First-principles data

- PtAsO2F6 in Cmmm: HSE06+D3(BJ) highest spin moment of any atom 0.446 μ_B
- delafossite AlAgO2 in R-3m, -0.5% (0001) biaxial strain: r²SCAN V/N 10.9 Å³ per atom; vs lab value: unstrained AlAgO2 (P63/mmc): volume 11.09 Å³/atom (diffraction)
- Pd2Lu2Ge in Immm: GGA-PBEsol (remark: without LO-TO splitting) maximum zone-center phonon frequency (no LO-TO splitting) 228 cm⁻¹
- AgScO2 in P6_3/mmc, +1% biaxial strain in (0001), no Poisson relaxation: PET-OMAD-S (machine-learned potential) total energy per atom referenced to zero strain 2.259 meV per atom, average in-plane stress (tensile positive) 2.614 GPa
- GaLiTe2 in P-4m2: rSCAN formation energy per atom -0.72 eV atom⁻¹
- Pb3MgS2Se2 in R-3m: BEEF-vdW electron effective mass m* 0.27 m_e
- TaAlBa2O6 in Fm-3m: GGA-PBEsol total (electronic + ionic) dielectric constant 22.9
- Tl2AgAsTe2 in I-4m2: GGA-PBEsol V/N 32.8 Å³ per atom
- SnBa2S3 in P-3m1: DFT-LDA electron effective mass m* 0.33 m_e
- full-Heusler Co2FeGe, -0.8% strain applied along the [111] axis: r²SCAN (remark: without LO-TO splitting) maximum zone-center phonon frequency (no LO-TO splitting) 262 cm⁻¹
- half-Heusler RhScTe, +2.25% (001) biaxial strain: GGA-PBEsol lowest zone-centre optic mode frequency (negative when imaginary) 165.3 cm⁻¹
- Nb2VAl3 in C2/m: HSE (remark: doubtful: the cell and its end members may not have kept one structure) enthalpy of mixing ΔH_mix from the Cmmm end members VAl and NbAl 2.548 meV per atom
- CaSb2TiO6 in R3: MS1 formation energy per atom -2.22 eV atom⁻¹
- BSF in R3m, fixed BSeF cell: mTASK calculated smallest valence-to-conduction band gap at the same k-point 5.452 eV
- Al2CO in R-3m: TPSS (remark: doubtful: it includes the strain energy of another functional's geometry) formation energy per atom -1.39 eV atom⁻¹
- PdRbCsF4 in Pmmm: r²SCAN formation energy per atom -2.38 eV atom⁻¹
- CsRbAuF6 in Cm, +3% biaxial strain in the (010) plane: GGA-PBEsol (remark: doubtful: the average over energy may be far from the value at the Fermi level itself, and can even change the other way) DOS within ~0.2 eV of EF 0.597 states/eV per atom
- Al2Cu4TiSc in P4/mmm: GGA-PBEsol K0 133 GPa
- Ga2Ni2RuCuTa2 in C222, fixed V2CuRuNi2Ga2 cell: PBEsol+DMFT calculated band gap 0.00 eV
- CuLuSe2 in Pnma: r²SCAN calculated band gap 1.61 eV
- Nb2Mg3O8 in C2/m, -3% strain applied along the [001] axis: r²SCAN (remark: without LO-TO splitting) maximum zone-center phonon frequency (no LO-TO splitting) 858 cm⁻¹
- Ga2In2Ba in I4/mmm: r2SCAN+SOC DOS within ~0.2 eV of EF 0.214 states/eV per atom
- RhIr2Fe in I-4m2: PET-OMat-S (machine-learned potential) Hill-averaged shear modulus GH 179.4 GPa, Young's modulus E in the Hill approximation 419.1 GPa, stiffness matrix element C11 363.8 GPa, stiffness matrix element C12 133.3 GPa, stiffness matrix element C13 124.4 GPa, stiffness matrix element C33 402.5 GPa
- Zr4Ge2CN in P-3m1: GGA-PBEsol stiffness matrix element C33 276.9 GPa, stiffness matrix element C44 117.5 GPa, Poisson's ratio (Hill) 0.260, polycrystalline longitudinal sound velocity 6.381 km s⁻¹, transverse acoustic velocity vT in polycrystalline form 3.634 km s⁻¹, elastic-constant Debye temperature TD 479.2 K